Calculated properties

formula  space group  system  theory  result  lab value
TlScSe2  #166  -  DFT-PBEsol  cell length a 3.896 Å; c-axis length 22.74 Å; volumetric mass density 6.788 g/cc; average distance from each atom to its closest neighbor 2.830 Å; mean separation ⟨d⟩ between selenium and its 3 closest neighbors 2.704 Å  a = 3.937, c = 23.194 Å (powder)
AlPtSr  #187  -  DFT-PBEsol  density of states N(E) averaged over approximately E_F ± 0.4 eV 0.602 states/eV per atom  -
GeSiCSn  #156  -  PW91  calculated bandgap energy 0.00 eV  -
ZrHfO4  #115  -  DFT-PBE  average electron effective mass 0.85 m_e  -
MoTe2  -  ultrathin sheet, two monolayers in the same orientation, tellurium above tellurium  rev-vdW-DF2  ionization potential 5.08 eV  -
WTaN2  #156  -  DFT (LDA)  volume 12.1 Å3/atom  -
MoReW6  #47  2:2 superlattice  MACE-MPA-0 (machine-learned potential)  E_form 0.14 eV atom⁻¹  -
HfZrSO  P3m1  1 + 1 superlattice  MACE-MPA-0+D3(BJ) (machine-learned potential)  volume 14.7 Å3/atom  -
GeBi2Te4  -  sheet  DFT-PBEsol  calculated bandgap energy 0.34 eV  -
ZnMgIn2Si2N6  #1  2:2 superlattice  DFT-r2SCAN  average electron effective mass 0.27 m_e  -
SnCsBrCl2  #123  -  DFT-PBEsol  K_0 25 GPa  -
Mo6WNb  #47  1:1 superlattice  DFT-PBE  mean separation ⟨d⟩ between niobium and its 8 closest neighbors 2.769 Å  -